Simulation summary

With r²SCAN+U, we obtain for Cr1 F6 Ti1 (space group #139) a volume per atom of 16 Å^3/atom.
Calculations on S3 Sn1 Zr1 (space group #62) with r²SCAN+rVV10 yield a magnetic moment per atom of 0.0 μB per atom.
Calculations on Ag3 Ir1 (space group #65) with r2SCAN yield a shear modulus of 46 GPa and a Young modulus of 123 GPa.
With r²SCAN+rVV10, we obtain for 2H-barium cobaltate (remark: the magnetic order is undecided) a max. atomic moment of 0.76 μB, a magnetisation μ_0M of 0.18 T, a Fermi-level spin polarization magnitude of 100 % and an energy by which FM order is favored over the best competing order of 3 meV per magnetic atom. Measurements on BaCoO3 (P63/mmc) find an ordered moment of 0.53 μB (for Co, by neutron diffraction, on a powder).
With r2SCAN, we obtain for Li2ZrF6 (space group P-31m) a volume per atom of 11 Å^3/atom. Experimentally, Li2ZrF6 (P-31m) has a volume of 11.12 Å³/atom (diffraction).
With r2SCAN, we obtain for O_i in Al1 Pt1 Ti1 (space group #194) a binding energy for single-O insertion of 2.14 eV, a ΔV on adding one O atom of 13.1 Å^3 and a change in total magnetic moment of the cell on adding one O atom of 4.51 μB.
With r2SCAN, we obtain for the (013) surface of YNb2O5N (space group P1) a surface energy per unit area of 1.3 J m-2.
With the study of adsorption in HSE06+D4 (starting from r²SCAN's structures), we obtain for the Co1 Ni1 Si4(01-12) surface (space group #166) an adsorption energy ΔE_H calculated with HSE06+D4 of -0.52 eV, a HSE06-D4 adsorption energy of CH3 of -0.06 eV and a difference in adsorption energies (H minus CH3) at the HSE06-D4 level of -0.45 eV.
Calculations on In2 O5 Pb1 (space group #63) with r2SCAN yield a computed bandgap of 0.8 eV.
With the Bethe-Salpeter equation (on r²SCAN's bands), we obtain for Cr2 O11 Ta2 (space group #166) (gap: HSE06) a BSE-calculated electron–hole binding energy of the lowest-lying spin-singlet exciton of 1.164 eV, a splitting between the lowest singlet and the first non-dark singlet of 153 meV and a singlet–triplet energy gap ΔE_ST of 372.2 meV.
Calculations on C8 F8 (space group #88) with r²SCAN+rVV10 yield a heat of formation of -0.9 eV per atom.
Calculations on Ag16 Fe1 Hg8 S24 Se8 Sn7 (space group #8) with r²SCAN+rVV10 (remark: the magnetic order is undecided) yield a magnetic moment per atom of 0.1 μB per atom.
With r2SCAN, we obtain for the Ag24 F8 S7 Se1(10-11) surface (space group #146) a surface energy per unit area of 0.3 J m-2.
With r²SCAN+rVV10, we obtain for O4 Sn1 Zr1 (space group #88) a density ρ of 6.67 g/cm3, an energy relative to competing phases of 75 meV per atom and a crystal binding energy relative to isolated atoms of 6.28 eV per atom.
Calculations on the Bi2 K3 Tl3(010) surface (space group #63) with RPBE (remark: on (010), next to Bi, K and Tl) yield a RPBE activation energy for H2 dissociation from the gas phase of 1.169 eV, a RPBE energy of the H2 dissociation transition state relative to the gas-phase molecule and clean surface of 1.17 eV and a DFT-RPBE energy of side-by-side H2 dissociation products of 1.16 eV.
With r²SCAN+U, we obtain for brownmillerite-type Ca2MnFeO5 a heat of formation of -2.5 eV per atom.
With RPBE, we obtain for the Au1 Mo1 Ti2(110) surface (space group #225) (slab: large) a DFT (RPBE) adsorption energy for H* of -0.91 eV, a *OH adsorption energy ΔE from RPBE of -1.629 eV and a RPBE adsorption energy of H relative to that of OH of 0.72 eV.
Calculations on the As2 Hf3 Ru3 Si1(10-10) surface (space group #189) with r2SCAN yield a surface energy per unit area of 2.0 J m-2.
Calculations on the (001) surface of Ta3Al (space group Cmcm) with r²SCAN+rVV10 yield a surface energy per unit area of 2.7 J m-2.
Calculations on Cr7ReN16 (space group P-6m2) with r2SCAN yield a K_0 of 300 GPa.
With r²SCAN+rVV10, we obtain for K2TiSi3O9 (space group P63/m) a magnetic moment per atom of 0.0 μB per atom.
With DD-r²SCANH with spin-orbit coupling, we obtain for LiNbF6 (lithium hexafluoroniobate) (space group #148) an offset of the lowest direct gap above the band gap computed with DD-r²SCANH of 0.05 eV.
Calculations on c-trizirconium tetranitride with r2SCAN yield a density ρ of 7.04 g/cm3, an energy relative to competing phases of 61 meV per atom and a crystal binding energy relative to isolated atoms of 6.92 eV per atom. In the lab, it shows a density of 7.15 g/cm³ (cubic (c-Zr3N4)).
With r2SCAN, we obtain for the Nb2 O6 Sc1(010) surface (space group #14) a WF of 4.4 eV.
With r2SCAN, we obtain for the (11-20) surface of Na2O2 (space group P-62m) a surface energy per unit area of 0.6 J m-2.
Calculations on FeSbO4 (space group Cmmm) with r²SCAN+U yield a K_0 of 203 GPa.
With r²SCAN+rVV10, we obtain for B3 aluminium arsenide a computed bandgap of 1.7 eV. When it is measured, the band gap is 2.16 eV (298 K).
Calculations on Ge1 Ta2 (space group #62) with r2SCAN yield a magnetic moment per atom of 0.0 μB per atom.
With HSE06, we obtain for Ruddlesden–Popper Sr3Ti2O7 (space group #139) an electron complexity factor (HSE06) of 3.4, a HSE06 electron effective mass along the lightest direction of 0.42 m_0, a minimum vertical separation between the two lowest conduction bands near the CBM (HSE06) of 0.07 eV, an assured N_v*K* for electrons (HSE06) of 3.4, an assured electron density-of-states effective mass (HSE06) of 1.40 m_0 and a smallest vertical energy difference, up to 5 eV, between the electron band and the next band near the conduction band edge in HSE06 of 0.07 eV.
Calculations on Ba24 Bi15 N1 O64 (space group #160) with HSE06 yield a computed bandgap of 2.1 eV.
Calculations on the Hf3 N8 Zr5(01-12) surface (space group #166) with the study of adsorption in HSE06 (starting from r²SCAN's structures) (remark: on one of two sides that nearly tie) yield a HSE06 adsorption energy of H of -0.39 eV, a HSE06 adsorption energy of N of 0.53 eV and a difference in adsorption energies (H minus N) at the HSE06 level of -0.92 eV.
With r²SCAN (on a learned potential's structures, which DFT didn't relax again where its forces were small, with any size correction from that potential's own relaxations), we obtain for β-dimagnesium silicate a lowest energy barrier for long-range migration of interstitial Cu of 1.773 eV.